Calculated properties

r2SCAN+rVV10 predicts that LiMgCl3 [R-3, No. 148] has a calculated bandgap of 6.55 eV.
r²SCAN predicts that LuBiO2Cl2 [P4mm, No. 99] has a cell volume per atom of 17.4 Å³ per atom.
r2SCAN+rVV10 gives AgZnBr3 [C222] a calculated bandgap of 2.54 eV.
HSE gives minrecordite CaZn(CO3)2 a calculated bandgap of 6.18 eV.
r²SCAN gives the (103) surface of PrCo2Ge2 [I4/mmm] (remark: on (103), nearest to Co) a dissociative chemisorption energy of CH4 with fragments on neighbouring sites at the r²SCAN level of 0.97 eV.
r²SCAN gives Pr3ZnPO4 [R-3m, No. 166] (remark: 4f moments left out) a net magnetization of 0.00 μB/atom.
GGA-PBEsol gives C15 YPt2 a cell volume per atom of 18.3 Å³ per atom. As measured, it has a volume of 18.22 Å³/atom (diffraction).
r²SCAN predicts that La2Ni2Si [I4/mmm] has a cell volume per atom of 21.3 Å³ per atom.
GGA-PBE gives PtIn3(100) [Cmce, No. 64] a specific surface energy of 0.45 J/m^2.
LDA (rigid bands) gives electron-doped H–Si6–CH3 (n2D = 1.55×10¹³ cm⁻²) an electric-field-induced band gap shift of -102 meV.
r²SCAN predicts that NaBH3 [R-3m] has a cell volume per atom of 9.4 Å³ per atom.
GGA-PBE predicts that hexagonal rhodium monoboride(10-11) has an electron work function of 5.19 eV.